First-principles data

| Formula | Symmetry | System | Functional | Remark | Result | lab value |
|---|---|---|---|---|---|---|
| Si3CO8 | C2 | - | SevenNet-0 (machine-learned potential) | - | shear modulus (Hill average) 47.74 GPa; Young's modulus (Hill average) 93.66 GPa; Poisson's ratio (Hill average) -0.019; longitudinal speed of sound in a polycrystal 6.118 km/s; transverse speed of sound in a polycrystal 4.367 km/s; elastic Debye temperature 608.2 K | - |
| PtNiSi2 | Pmn21 | +1.5% uniaxial strain along [010] | vdW-DF-cx | - | volume 13.8 Å³ per atom | - |
| mercuric bromide (HgBr₂) | P4₂/nmc | -3% biaxial strain in the (001) plane, other dimensions held | PET-MAD-S 1.6+D3(BJ) (machine-learned potential) | - | energy relative to the unstrained cell 7.432 meV/atom; mean in-plane stress, positive in tension -1.310 GPa | - |
| zirconium titanate (ZrTiO₄) | P-4m2 | - | PET-MAD-S 1.6 (machine-learned potential) | - | volume 10.6 Å³ per atom | - |
| IrCoGeSi | P21 | +3% biaxial strain in the (001) plane | DFT-PBE | - | energy relative to the unstrained cell 15.44 meV/atom; mean in-plane stress, positive in tension 5.496 GPa | - |
| Nb2CN | R-3m | -1.5% biaxial strain in the (0001) plane | DFT-PBEsol | - | strain normal to the (0001) plane 1.432 % | - |
| MoW₃S₆Se₂ | Cm | - | PET-OMAD-S+D3(BJ) (machine-learned potential) | - | shear modulus (Hill average) 52.67 GPa; Young's modulus (Hill average) 129.7 GPa; Poisson's ratio (Hill average) 0.231 | - |
| Hf₃ZrSSe₇ | - | free-standing 2D crystal | BLYP | doubtful: it includes the strain energy of another functional's geometry | formation energy -1.41 eV per atom | - |
| BaAlGeH | P3m1 | - | CHGNet 0.3.0 (machine-learned potential) | - | volume 22.0 Å³ per atom | volume 21.32 Å³/atom (300 K, diffraction) |
| Ba₃ZrSn₂O₉ | Cmmm | - | DFT-r2SCAN | - | volume 14.4 Å³ per atom | - |
| TiReS₄ | - | free-standing 2D crystal | DFT-PBE | - | mean distance to the nearest neighbour 2.392 Å; height between the outermost atoms 3.085 Å; lattice constant a 3.202 Å; lattice constant b 5.642 Å; mean distance from the Ti site to its 6 nearest neighbours 2.428 Å | - |
| zirconium disulfide (ZrS₂) | I4₁/amd | - | DFT-r2SCAN | - | calculated smallest direct gap 0.894 eV | - |